Simulation summary

DFT (PBE) gives a sheet of Si2AsP (remark: doubtful) an ionisation energy of 5.64 eV.

DFT (PBEsol) gives a neutral N-on-C antisite in Hf2Zr2CN3 (P-6m2) (32-atom cell, from the pure elements) an E_form of -2.36 eV.

When MgAl2O4 (Fd-3m) is measured, the formation enthalpy is -2288 kJ/mol (spinel, 298 K). r2SCAN+D3(BJ)-ATM predicts that magnesium aluminate spinel (Fd-3m) has a formation energy from the elements of -3.29 eV atom⁻¹.

DFT (PBE) predicts that the (010) surface of Ca2PbO4 (Pbam) (4.9 Å film) has an electron affinity (EA) of 2.77 eV.

DFT (r2SCAN) predicts that SnPbS2 (Amm2) has a cell volume per atom of 25.5 Å³/atom.

DFT (PBEsol) predicts that the (10-10) surface of Zn2Ag (P63/mmc) (thickness t = 8.8 Å) has a computed E_gap of 0.00 eV.

Experimentally, HgS (F-43m) has a volume of 25.05 Å³/atom (diffraction). DFT (r2SCAN) gives β-HgS (F-43m) a cell volume per atom of 26.2 Å³/atom.

Experiment gives In (I4/mmm) a work function of 4.02 eV. DFT (PBE) gives the (0001) surface of In (indium) (R-3m) (thickness t = 14.2 Å) a workfunction of 3.86 eV.

hybrid DFT (HSE06) gives a sheet of HfSSe a computed largest spacing between adjacent energy levels near the Fermi level of 1.404 eV and a computed gap between the highest occupied and lowest unoccupied levels of 1.404 eV.

DFT (PBE) gives a neutral Ge vacancy in GeSi3C3Sn (P3m1) (under -1.5% of biaxial strain in the (0001) plane (on the ordered crystal's own axes), 32-atom cell, from the pure elements) (remark: doubtful: it includes the strain energy of another functional's geometry) an E_form of -3.18 eV.

RPBE gives Al6As5P (P31m) (remark: doubtful: it includes the strain energy of another functional's geometry) a ΔE_mix vs. P63mc AlP and P63mc AlAs of 2.599 meV per atom.

PBE+D3(BJ) gives an ultrathin sheet of MoTiS4 (Cm) (thickness 1 layer) a cleavage energy of 0.57 J/m2.

DFT (PBEsol) gives BaGeO3 (P212121) a cell volume per atom of 16.8 Å³/atom.

DFT (r2SCAN) gives a neutral gallium vacancy (VGa) (site 2 of 2) in defect chalcopyrite zinc thiogallate (I-4) (35 atoms per supercell) a computed largest spacing between adjacent energy levels near the Fermi level of 2.387 eV and a computed gap between the highest occupied and lowest unoccupied levels of 0.230 eV.

DFT (PBE) gives WZrS2 (Pmm2) an a of 3.299 Å, a b-axis length of 3.387 Å and a unit cell dimension c of 5.747 Å.

PET-OMat-S (machine-learned potential) predicts that the (11-20) surface of In2NSb (R3m) (thickness t = 7.8 Å) has a surface energy γ of 0.17 J/m2.

vdW-DF-cx predicts that a (001)-cut slab of Bi2Ca (approximately 9 Å thick, with Ba on the outermost Ca sites) has a workfunction of 2.82 eV.

As measured, bulk AgCl (rock-salt, Fm-3m) has a band gap of 3.3 eV (indirect). WC predicts that the (001) surface of rock-salt AgCl (Fm-3m) (22.2 Å film) has a computed E_gap of 0.81 eV.

DFT (r2SCAN) gives the (100) surface of In3PAsSb (Imm2) (thickness t = 6.5 Å) a ⟨d_NN⟩ of 2.635 Å, a separation of the film's two opposite outermost atomic planes of 5.194 Å and a shortest interatomic distance of 2.561 Å.

DFT (PBE) predicts that the (11-20) surface of In2SrSbP (P63mc) (thickness t = 8.8 Å) has an ionisation energy of 3.69 eV.

DFT (r2SCAN) predicts that the (11-20) surface of CsSbF6 (R-3) (7.6 Å film) has a ⟨d_NN⟩ of 2.043 Å, a separation of the film's two opposite outermost atomic planes of 6.899 Å and a shortest interatomic distance of 1.887 Å.

DFT (r2SCAN) gives a neutral palladium vacancy (VPd) in Zn3Pd (P-6m2) (36 atoms per supercell) a DOS near E_F (about ±0.4 eV) of 0.346 states/eV per atom.

DFT (PBEsol) predicts that the (10-10) surface of Sn2CdAu (P-3m1) (thickness t = 3.9 Å) has a DOS near E_F (about ±0.2 eV) of 0.532 states/eV per atom.

rev-vdW-DF2 gives a neutral tellurium vacancy (VTe) (site 4 of 7) in GeBiSb3Te7 (P3m1) (36 atoms per supercell) an average outward relaxation of the first-neighbor shell around the defect of -0.071 Å and a largest host-atom relaxation distance of 0.411 Å.